Simulation summary

Formula; Space group; Case; measured; Method; Result
Li6PO5I; No. 216; +2% biaxial strain in the (001) plane; -; GLLB-SC; m_e* 0.53 m_e
VWB4; No. 47; -1% uniaxial strain along [100]; -; r2SCAN+SOC; V/N 8.2 Å³/atom
Na5CuN2; No. 139; at 6 GPa; -; vdW-DF-C09; near-Fermi-level density of states (DOS, window half-width ≈ 0.2 eV) 0.337 states/eV per atom
SrPdCl6; No. 166; -; -; r²SCAN; theoretical energy gap 1.05 eV
YSc2In3N6; Cm; -; -; PET-MAD-S 1.6 (machine-learned potential); formation energy -1.02 eV/atom
In6S7; P21/m; -0.8% uniaxial strain along [010]; In6S7 (P21/m): a = 9.09, b = 3.887 Å (crystal structure determination, on the paper's own axes); r²SCAN; "unit-cell parameter a 9.185 angstrom; lattice parameter b 3.877 angstrom; length of lattice vector c 17.43 angstrom; crystal density 4.995 g/cm^3; mean NN distance 2.607 angstrom; shortest center-to-vertex distance in the In coordination polyhedron 2.538 angstrom"
LiAgInTaTe4; No. 16; -; -; GGA-PBEsol; V/N 31.9 Å³/atom
indium(I) bromide; No. 63; -1.5% biaxial strain in the (010) plane; unstrained InBr (Cmcm): volume = 32.67 Å³/atom (diffraction); DFT-LDA; V/N 28.6 Å³/atom
Zr9Pd11; No. 87; -; a = 10.31, c = 6.94 Å; r²SCAN; "unit-cell parameter a 10.40 angstrom; length of lattice vector c 6.817 angstrom; crystal density 8.974 g/cm^3; mean NN distance 2.771 angstrom; shortest center-to-vertex distance in the Pd coordination polyhedron 2.737 angstrom; first-shell Pd bond distance (max.) 3.409 angstrom"
platinum monosulfide; No. 84; +2% biaxial strain in the (100) plane; unstrained PtS (P42/mmc): optical gap = 0.8 eV (298 K); HSE; theoretical energy gap 1.04 eV
Cr2Rh3; No. 139; +6.75% shear strain between [110] and [001]; -; MACE-MPA-0 (machine-learned potential); "strain energy E_s 25.06 meV atom⁻¹; stress in shear 8.487 GPa"
TaMnCoAl; No. 216; +2.4% biaxial strain in the (110) plane; -; HSE; "crystal density 10.15 g/cm^3; mean NN distance 2.543 angstrom; shortest center-to-vertex distance in the Al coordination polyhedron 2.540 angstrom; first-shell Al bond distance (max.) 2.614 angstrom; strain perpendicular to the (110) plane -1.295 %"
Lu2ScAlO6; No. 12; -1.5% uniaxial strain along [010]; -; N12; directionally averaged hole effective mass (harmonic mean) 1.185 m_e
Rh2CuAl3; P4/mmm; -; -; WC; near-Fermi-level density of states (DOS, window half-width ≈ 0.2 eV) 0.242 states/eV per atom
TiNi4Al5; No. 123; -; -; HSE12; near-Fermi-level density of states (DOS, window half-width ≈ 0.2 eV) 0.246 states/eV per atom
EuCa2Sn4; No. 71; -; -; HSE; "polycrystalline longitudinal sound velocity 3.310 km/s; transverse sound velocity v_t of the polycrystalline aggregate 1.746 km/s; θ_D^el 184.3 K"